Computed values

Formula; Space group; Theory; Formation energy [eV per atom]; experiment
α-VIr; Cmmm, #65; PET-OMat (a learned potential that was trained on PBE), at its own relaxed structure and not DFT's; -0.52; -
zinc-blende BeS; F-43m, #216; r²SCAN0; -1.28; formation enthalpy = -56.1 kcal/mol, or -1.22 eV/atom (sphalerite, powder)
triclinic CuWO4; -; LAK; -1.93; formation enthalpy = -1105 kJ/mol (298 K)
L12 YPd3; Pm-3m, #221; SCAN; -0.90; formation enthalpy = -316 kJ/mol (direct synthesis calorimetry)